Computed values

Crystal, Space group, System, measured, Functional, Remark, Result
Sr3Mg2Au3Sn (010) surface, No. 38, 13.5 Å thick, -, N12, -, electron work function 2.5 eV
Cs2TlSb (100) surface, No. 44, 11.5 Å thick, -, DFT (PBEsol), -, E_vac − E_CBM 2.0 eV
L10 MnAl, -, "Nb atom occupying an Al lattice site (Nb_Al), doped with 6.25% niobium", -, DFT (r2SCAN), -, lattice parameter along the a axis 2.749 angstrom; cell length c 3.574 angstrom; mean distance between the dopant and its 12 nearest neighbours 2.704 angstrom; relative change in volume per atom 0.881 %
TiZrCoSi2, F222, -, -, hybrid DFT (HSE06), -, calculated band gap 0.0 eV
Pb5Se4Te, Immm, "(100) surface, 8.7 Å film", -, hybrid DFT (HSE06), -, E_vac − E_CBM 3.4 eV
GaTaO4, C2/m, "(100) surface, 6.0 Å film", "bulk GaTaO4 (P2/c): band gap = 4.61 eV (powder, diffuse reflectance)", mTASK, -, calculated band gap 3.2 eV
IrCuZnGa (100) surface, No. 119, 7.6 Å thick, -, vdW-DF-C09, -, D(E) averaged from about 0.2 eV below to about 0.2 eV above E_F 0.398 states/eV per atom
Sr2Cu2CoO2S2 (100) surface, No. 139, 3.8 Å thick, -, DFT (PBEsol), -, D(E) averaged from about 0.2 eV below to about 0.2 eV above E_F 0.548 states/eV per atom; spin polarisation in the vicinity of the Fermi level -85.17 %; largest single-site spin moment (m_max) 2.085 μ_B
Cd2HgZn3Se6, No. 8, "Bi atom occupying a Se lattice site (Bi_Se) (next to 1 Cd, 2 Hg and 1 Zn), substitution level 1/18", -, PET-OMat-S (machine-learned potential), -, substitutional energy 1.9 eV
CaPt4Ga6, No. 187, "Hg atom occupying a Ga lattice site (Hg_Ga) (5-fold site), substitution level 1/18", -, SevenNet-0 (machine-learned potential), doubtful: it relaxed to a cell whose proportions differ from the given one's by over 8%, substitutional energy 1.2 eV
Ga3AlP3As, No. 6, "Ge atom occupying an Al lattice site (Ge_Al), substitution level 1/4", -, DFT (r2SCAN), -, lattice parameter along the a axis 6.391 angstrom; b-axis length 3.898 angstrom; cell length c 6.753 angstrom; mean distance between the dopant and its 4 nearest neighbours 2.447 angstrom; relative change in volume per atom 0.515 %
CuC4N2H4Cl2, No. 12, "2D sheet, 3 ML", -, HSE06+D3, -, E_vac − E_CBM 4.0 eV
TiTa2Ge6, C222, "(001) surface, 6.7 Å film", -, PBEsol+DMFT, -, largest long-lived d-shell local moment in the paramagnetic state 0.187 μ_B; largest instantaneous d-shell magnetic moment 1.627 μ_B; mass enhancement m*/m 1.049
RbKMg2H6, P4/mmm, "neutral K vacancy, 40-atom cell", -, DFT (PBEsol), -, calculated widest band gap in the vicinity of the Fermi level 2.269 eV; calculated energy gap between occupied and unoccupied states 0.000 eV
YFeF6 (100) surface, No. 12, 13.1 Å thick, -, HISS, -, largest single-site spin moment (m_max) 4.329 μ_B
Y2NiAl8, No. 123, "neutral Al self-interstitial (Al_i), 33 atoms/cell", -, DFT (LDA), -, D(E) averaged from about 0.4 eV below to about 0.4 eV above E_F 0.382 states/eV per atom
Cu2Al3, No. 164, "Na atom occupying an Al lattice site (Na_Al) (11-fold site), substitution level 1/27", -, hybrid DFT (HSE06), -, D(E) averaged from about 0.4 eV below to about 0.4 eV above E_F 0.217 states/eV per atom
NdOBr (100) surface, No. 129, 4.0 Å thick, -, DFT (r2SCAN), -, E_vac − E_CBM 4.3 eV
BaPd2S4, No. 11, "Bi atom occupying a S lattice site (Bi_S) (next to 1 S), substitution level 1/16", -, DFT (r2SCAN), -, lattice parameter along the a axis 6.872 angstrom; b-axis length 6.894 angstrom; cell length c 7.168 angstrom; mean dopant–nearest-neighbour distance 2.579 angstrom; relative change in volume per atom 2.278 %
LuSi2NbO8, I-4, "neutral Si vacancy (site 2 of 2), 48-atom cell", -, DFT (PBEsol), -, net magnetic moment of the simulation cell (spin only) 4 μ_B; largest single-site spin moment (m_max) 0.561 μ_B
Ca2SCl2, No. 166, -, -, PET-OMat-S+D3(BJ) (machine-learned potential), -, shear modulus (VRH average) 15.38 GPa; modulus of elasticity (Hill average) 38.72 GPa; polycrystalline Poisson's ratio ν (Hill average) 0.259
TiTaAlC, P-6m2, "Mn substituting for Ti, 1 in 8", -, PET-OMat-S (machine-learned potential), -, substitutional energy 1.5 eV
Cs2LiCrBr6 (10-10) surface, No. 164, 12.9 Å thick, -, vdW-DF2, doubtful: it includes the strain energy of another functional's geometry, surface energy per unit area 0.2 J m⁻²
ScInN2, P-4m2, "C substituting for N, 1 in 16", -, DFT (PBEsol), doubtful, calculated widest band gap in the vicinity of the Fermi level 0.785 eV